DFT results

Formula; Symmetry; System; Functional; Remark; Result; experiment
W2MoSi6; No. 21; (001) biaxial strain, ε = +0.5%; PET-OMAD-S (machine-learned potential); -; average volume per atom 13.4 Å³/atom; -
FeCo3PtNi3; No. 115; -; GGA-PBE; doubtful: it includes the strain energy of another functional's geometry; E_form -0.03 eV atom⁻¹; -
YGaAl2O6; No. 155; (0001) biaxial strain, ε = +3%; rVV10; -; computed band gap 2.12 eV; -
PbCaTi2O6; No. 121; -; GGA-PBEsol; without LO-TO splitting; highest Γ-point phonon frequency 797 cm^-1; -
B3Ta3N8; P-6; -; PET-OMAD-S (machine-learned potential); -; lowest optical phonon frequency at Γ (imaginary shown as negative) -361.2 cm^-1; -
B4N3As; No. 156; -; MS2; -; computed band gap 0.00 eV; -
GaAlO3; No. 8; uniaxially strained by +3% along [001]; MACE-MPA-0 (machine-learned potential); -; average volume per atom 10.4 Å³/atom; -
α-nickel sulphide; No. 194; uniaxially strained by +1% along [1-100]; GGA-PBEsol; -; "near-Fermi-level density of states (DOS, window half-width ≈ 0.2 eV) 0.620 states/eV per atom; E(ε) − E(0) 0.281 meV atom⁻¹; σ (uniaxial, tension positive) 0.791 GPa"; -
InGaAlP3; No. 8; (100) biaxial strain, ε = +0.8%; PBE0@PBE; -; computed band gap 2.90 eV; -
wurtzite boron monophosphide; -; -; GW (G₀W₀@PBE); -; computed band gap 1.75 eV; BP (zinc blende, F-43m): band gap 2.0 eV
Fe5CoSe6; P-3m1; +1.5% uniaxial strain along [11-20]; PET-OMat-S (machine-learned potential); -; "E(ε) − E(0) 0.594 meV atom⁻¹; σ (uniaxial, tension positive) 0.816 GPa"; -
alpha-quartz silicon(IV) oxide; -; -; Tersoff (force field); -; average volume per atom 13.7 Å³/atom; volume 12.56 Å³/atom (diffraction)